N substituting for O in CrGaB2O6 in R-3 (1 in 24) was studied in r²SCAN, where its M_tot per cell equals 11 μ_B and its highest spin moment of any atom equals 2.877 μ_B. Within r²SCAN, Bi substituting for Se in Zn4S3Se in P63mc (1 in 6) (remark: doubtful: the moment doesn't fit the electron count, so bands are partly filled on this k-mesh) is found to have a M_tot per cell of 0.750 μ_B and a highest spin moment of any atom of 0.175 μ_B. Co substituting for Cu in Cu2CdSnSeTe3 in Cm (1 in 8) was studied in r²SCAN, where its M_tot per cell equals 2.049 μ_B and its highest spin moment of any atom equals 1.907 μ_B. Within MS-B86bl, neutral In_Sb (site 1 of 5) in In6AlAs2Sb5 in Cm, #8 (42 atoms per supercell, pure elements as reference) (remark: doubtful: it includes the strain energy of another functional's geometry) is found to have an energy of formation of 1.4 eV. Within DFT-LDA, neutral V_Si (site 11 of 11) in ordered Ge0.5Si5.5C in Cm, #8 (28-atom supercell) is found to have an average DOS within approximately ±0.4 eV of the Fermi level of 0.154 states/eV per atom. Within r²SCAN, YWC2 in Pnma, #62 is found to have a length of lattice vector a of 5.721 Å, a lattice parameter b of 3.379 Å, a length of lattice vector c of 10.77 Å, a density ρ of 9.465 g/cc, a nearest-neighbor distance averaged over all atoms of 2.149 Å and a closest atom–atom distance of 2.023 Å. Neutral He_i in AlSb in P42/mnm, #136 (32-atom supercell) was studied in DD-RSH-CAM, where its computed width of the largest electronic gap close to EF equals 1.364 eV and its computed gap between the highest occupied and lowest unoccupied levels equals 1.364 eV. As measured, undoped AlSb (F-43m) has a band gap of 1.6 eV. Within r2SCAN+D3(BJ)-ATM+SOC, Cd_In in Sc3InGaN5 in R3m, #160 (1 in every 4 substituted) (remark: doubtful: it includes the strain energy of another functional's geometry) is found to have a ΔE_sub of 1.8 eV. Cl substituting for C (next to 6 Zr) in Zr5TiC6 in P-1 (1 in 18) was studied in HISS, where its average DOS within approximately ±0.4 eV of the Fermi level equals 0.122 states/eV per atom. Within MACE-MPA-0 (machine-learned potential), neutral Vac_V (site 4 of 5) in V11Mo in Immm, #71 (in the molybdenum-rich limit, using a cell of 24 atoms) is found to have an energy of formation of 2.8 eV. Within EV93, the ErAu2In(1 1 0) surface in Fm-3m, #225 (4.9 Å thick layer) is found to have an electron work function of 3.0 eV. Within HSE, a neutral O interstitial in CsMnCl3 in Pm-3m (30-atom cell) is found to have a computed width of the largest electronic gap close to EF of 4.427 eV, a computed gap between the highest occupied and lowest unoccupied levels of 4.427 eV, a M_tot per cell of 0.000 μ_B and a highest spin moment of any atom of 4.587 μ_B. InGa3PAs3 in R3m was studied in r²SCAN, where its computed width of the largest electronic gap close to EF equals 0.482 eV and its computed gap between the highest occupied and lowest unoccupied levels equals 0.482 eV. La3Sb2S in P-3m1, #164 was studied in HSE, where its average DOS within approximately ±0.4 eV of the Fermi level equals 0.273 states/eV per atom. the Fe2Pt3(0 1 0) surface in Fdd2, #43 (6.5 Å thick layer) was studied in r²SCAN, where its net spin moment equals 1.5 μB per atom. α-NiMoO4 was studied in HLE17, where its highest spin moment of any atom equals 1.603 μ_B. In the lab, it shows an ordered moment of 1.62 μB (for Ni, 1.5 K, neutron powder diffraction). the RuIr(11-20) surface in P-6m2, #187 (4.1 Å thick layer) was studied in r²SCAN, where its computed E_gap equals 0.0 eV. Within GW (G0W0 from r2SCAN), neutral V_O (6-fold site) in a sheet of H2Cd2O3 (28-atom supercell) is found to have a computed width of the largest electronic gap close to EF of 1.538 eV and a computed gap between the highest occupied and lowest unoccupied levels of 1.538 eV. Within PET-MAD-S 1.6+D3(BJ) (machine-learned potential), TeAsCl in P3m1 is found to have a formation enthalpy of -0.4 eV per atom. Within SOGGA, Sc3Zn9Al2 in C2/m is found to have an average DOS within approximately ±0.4 eV of the Fermi level of 0.462 states/eV per atom. Se_Te in Zr5Te4 in I4/m, #87 (1 in every 12 substituted) was studied in mBEEF, where its average DOS within approximately ±0.4 eV of the Fermi level equals 0.643 states/eV per atom. the Ca2Pd3(1 1 0) surface in Cmce, #64 (7.0 Å thick layer) was studied in GGA-PBEsol, where its electron work function equals 3.7 eV. the Ag7Al(1 0 0) surface in I4/mmm, #139 (4.0 Å thick layer) was studied in r2SCAN+SOC, where its average DOS within approximately ±0.2 eV of the Fermi level equals 0.322 states/eV per atom. Within MS-PBEl, Hf3AuN in Pm-3m, #221 is found to have a cell volume per atom of 17 Å^3/atom. the BeCd2SeTe2(1 0 0) surface in Imm2, #44 (8.4 Å thick layer) was studied in GGA-PBEsol, where its ionization potential (IP) equals 5.2 eV. Within HISS, the ThIrBi(1 1 0) surface in F-43m, #216 (4.8 Å thick layer) is found to have a computed E_gap of 0.8 eV. Within r²SCAN, ScAsS in P4/nmm is found to have a cell volume per atom of 18 Å^3/atom. Within PBEsol+DMFT, neutral V_Nb in NbAlC in P4/nmm, #129 (48-atom supercell) is found to have a largest local d moment surviving at long times in the paramagnet of 0.090 μ_B and a maximum instantaneous local moment of a d shell of 1.671 μ_B. the CuIn4(0 0 1) surface in P4/nbm, #125 (5.8 Å thick layer) was studied in r²SCAN (remark: doubtful), where its electron work function equals 4.1 eV. AgInGeS4 in I-4, #82 was studied in HSE, where its computed width of the largest electronic gap close to EF equals 2.712 eV and its computed gap between the highest occupied and lowest unoccupied levels equals 2.712 eV. Neutral V_Al (site 1 of 2) in Ti5AgAl4 in P4/mmm, #123 (40 atoms per supercell, pure elements as reference) was studied in MACE-MPA-0 (machine-learned potential), where its energy of formation equals 2.8 eV. Mo_Fe (next to 3 Co and 9 Ni) in Fe4Co3Ni9 in R-3m, #166 (Mo doping level: 8.33%) was studied in GGA-PBEsol, where its average DOS within approximately ±0.4 eV of the Fermi level equals 0.875 states/eV per atom, its spin polarization ratio near the Fermi energy equals -42.12 %, its M_tot per cell equals 58.69 μ_B and its highest spin moment of any atom equals 2.884 μ_B.